With MS2, we obtain for cubic TiFe in Pm-3m an elastic stiffness constant C33 of 421 GPa, an elastic stiffness constant C44 of 117 GPa and an elastic stiffness constant C66 of 117 GPa. When it is measured, the C44 is 74.9 GPa (B2 (CsCl type), ultrasonic resonance and velocity).
Calculations on calcium metagermanate perovskite in Pnma with BEEF-vdW yield an elastic stiffness constant C33 of 282 GPa, an elastic stiffness constant C44 of 109 GPa and an elastic stiffness constant C66 of 128 GPa.
Calculations on rocksalt niobium(IV) carbide with PBEsol yield an elastic stiffness constant C33 of 718 GPa, an elastic stiffness constant C44 of 176 GPa and an elastic stiffness constant C66 of 176 GPa. Measurements on NbC (Fm-3m) find a C44 of 150 GPa (rock salt, single crystal).
With revPBE, we obtain for cubic Laves phase cerium dialuminide an elastic stiffness constant C33 of 148 GPa, an elastic stiffness constant C44 of 43.0 GPa and an elastic stiffness constant C66 of 43.0 GPa.